First-principles data

Compound  Symmetry  System  Theory  Result  lab value
moganite-type aluminum phosphate  -  Pd interstitial (Pd_i)  r2SCAN, against HSE06's band edges  position of the defect's donor level below E_CBM 3.84 eV; acceptor level position above E_v 6.41 eV; deepest defect transition level, from the nearer of the VBM and CBM 3.84 eV  -
CaLa8Sc7O24  P-1  -  PBEsol  calculated E_g 0.00 eV  -
MgCl2·H2O  Pnma  -  r2SCAN+rVV10  ρ 2.10 g cm⁻³; energy above the lowest-energy combination of other phases -7 meV/atom; cohesive energy 3.69 eV/atom  -
PdAsS  P2_13  neutral As vacancy (V_As), in the arsenic-rich limit  r2SCAN  ΔE_f 1.59 eV  -
gahnite (zinc aluminate)  -  -  HSE06  net spin moment 0.00 μB per atom  -
CaCu4P2 (10-14)  R-3m  -  r2SCAN  γ_surf 0.96 J/m²  -
KLaTiO4  P4/nmm  -  r2SCAN+rVV10  cell volume per atom 14.0 Å3/atom  volume 14.20 Å³/atom (298 K, diffraction)
ScPtSi  Pnma  -  r2SCAN  incompressibility 161 GPa  -
Mn2FeGa3  Cmce  -  r2SCAN  net spin moment 0.00 μB per atom  -
Bi2Te3-type indium(III) telluride (0001)  -  -  rev-vdW-DF2  WF 5.44 eV  -
Ag18RhN6Se5O18  P1  -  r2SCAN  cell volume per atom 14.8 Å3/atom  -
Mo2Fe3Si  P63/mmc  (11-20) surface  r2SCAN  WF 4.14 eV  -
NaAlSe2  I4/mcm  -  DD-r2SCANH with spin-orbit coupling  calculated E_g 4.06 eV  -
HfSi2O6  C2/c  -  HSE06  calculated E_g 6.37 eV  -
NaSr6Nb(BO3)6  R-3  -  r2SCAN  shear modulus G 40 GPa; Young's modulus E 99 GPa  -
CuAlP2S6  R3  -  HSE06  calculated smallest direct gap 3.34 eV  -
Cu5S4  I-42m  -  r2SCAN  ρ 5.03 g cm⁻³; energy above the lowest-energy combination of other phases 5 meV/atom; cohesive energy 3.75 eV/atom; D(E_F) 0.65 per eV per atom  -
Ca5Ti2N6  C2/c  neutral N vacancy (V_N)  r2SCAN  total magnetic moment change ΔM upon vacancy formation 1 μB  -
Sn4GeTe4Se  R3m  -  r2SCAN+rVV10  calculated E_g 0.26 eV  -
Ba3As4  Fdd2  -  r2SCAN+rVV10  ρ 5.16 g cm⁻³; energy above the lowest-energy combination of other phases -26 meV/atom; cohesive energy 3.92 eV/atom  -
FeCo5  Cmmm  face: (1 9 1)  r2SCAN  {191} Wulff area fraction 17 %  -
TaW4Mo4  I4/mmm  -  r2SCAN  ρ 15.01 g cm⁻³; energy above the lowest-energy combination of other phases 3 meV/atom; cohesive energy 7.00 eV/atom; D(E_F) 0.40 per eV per atom  -
Ti3Be2 (110)  P4/mbm  -  r2SCAN  γ_surf 2.26 J/m²  -
orthorhombic neodymium(III) sulfide  -  -  HSE06+D3  cell volume per atom 22.7 Å3/atom  -